DFT results

HfAu2Al [Fm-3m] | DFT-LDA | E_f -0.58 eV atom⁻¹
CuAl [Pmmn] | PBE+rVV10L | V/N 13.6 A^3/atom; vs expt.: CuAl (C2/m): volume 14.03 Å³/atom (diffraction)
zinc-blende indium monophosphide [F-43m, No. 216], -1.5% strain applied along the [001] axis | PET-OMat-S (machine-learned potential) | V/N 26.3 A^3/atom; vs expt.: unstrained InP (F-43m): volume 25.41 Å³/atom (diffraction)
fcc calcium metal [Fm-3m, No. 225], pressure: 3 GPa | DFT (PBEsol) | Poisson's ratio νH in the Hill approximation 0.358 | polycrystalline P-wave velocity 4.441 km/s | isotropic aggregate VS 2.089 km/s | Debye characteristic temperature from elastic data 213.3 K; vs expt.: Ca (fcc (A1), Fm-3m) at ambient pressure: longitudinal speed of sound 4180 m/s (348 K); Ca (fcc, Fm-3m) at ambient pressure: Poisson's ratio 0.31 (polycrystal), Debye temperature 230 K; Ca (α (Cu type, fcc), Fm-3m) at ambient pressure: transverse speed of sound 2210 m/s
HfNb2N3 (hafnium niobium nitride) [I4/mmm, No. 139] | DFT (PBEsol) | V/N 10.9 A^3/atom
ZnSe [Cmc21] | HSE06@PBE | computed band gap 2.40 eV; vs expt.: ZnSe (F-43m): band gap 2.67 eV (300 K, direct)
intermetallic Cd3Pb [Pm-3m, No. 221] | DFT (PBEsol) | V/N 23.7 A^3/atom
AlB2-type YB2 [P6/mmm], +1.5% biaxial strain in the (10-10) plane | r2SCAN meta-GGA | D(E) averaged from about 0.2 eV below to about 0.2 eV above EF 0.296 states/eV per atom | mean Fermi speed 6.442 10⁵ m/s | strain energy per atom 6.922 meV/atom | average in-plane stress (tensile positive) 5.913 GPa
body-centered cubic elemental sodium | DFT (PBE) | D(E) averaged from about 0.2 eV below to about 0.2 eV above EF 0.465 states/eV per atom | mean Fermi speed 10.49 10⁵ m/s | intraband plasma frequency ωp (isotropic average) 6.037 eV | direction-averaged ρλ 13.98 10⁻¹⁶ Ω m²; vs expt.: plasma energy 5.71 eV (bcc, optical)
rhombohedral elemental antimony, -0.75% equibiaxial strain in (10-10) | DFT (PBEsol) (remark: doubtful: the k-mesh, or the interpolation on it, may be too coarse) | D(E) averaged from about 0.2 eV below to about 0.2 eV above EF 0.088 states/eV per atom
Heusler LiNi2Ge | PET-OMat-S (machine-learned potential) | V/N 11.4 A^3/atom
PdAgSnSb (palladium silver tin antimonide) [P3m1, No. 156] | r2SCAN meta-GGA | V/N 22.1 A^3/atom